DFT results

Crystal & Symmetry & Case & Functional & Formation energy [eV/atom] & observed \\
\hline
rhombohedral PH$_{2}$Cl$_{3}$ & R$\bar{3}$ & - & r2SCAN+D3 & -0.53 & - \\
tetragonal Sr$_{2}$Bi & I4/mmm & - & r2SCAN+rVV10 & -0.95 & - \\
orthorhombic NbGa$_{2}$ & Cmmm & - & r2SCAN & -0.33 & - \\
Cs2LiInH6 & P-3m1 & - & r2SCANh & -0.23 & - \\
orthorhombic CsGaS$_{2}$ & I222 & - & r2SCAN+rVV10 & -1.15 & - \\
hexagonal Ru$_{7}$B$_{3}$ & P6$_{3}$mc & - & r2SCAN & -0.14 & - \\
rhombohedral SrNi$_{12}$B$_{6}$ & R$\bar{3}$m & - & PBE & -0.35 & - \\
rhombohedral Lu$_{3}$RhO$_{6}$ & R3 & - & r2SCAN+rVV10 & -3.09 & - \\
tetragonal Cs$_{3}$MnBr$_{5}$ & I4/mcm & - & r2SCAN+U & -1.82 & - \\
hexagonal FeBe$_{3}$ & P6$_{3}$/mmc & non-spin-polarized & r2SCAN & -0.02 & - \\
monoclinic NiNbSe$_{3}$ & C2/m & - & r2SCAN+rVV10 & -0.70 & - \\
beta-GaO(OH) & Pmn21 & - & r2SCAN+U & -1.78 & GaO(OH) (Pnma): formation enthalpy = -705.1 kJ/mol, or -1.827 eV/atom (powder, from solubility measurements and heat-capacity entropy) \\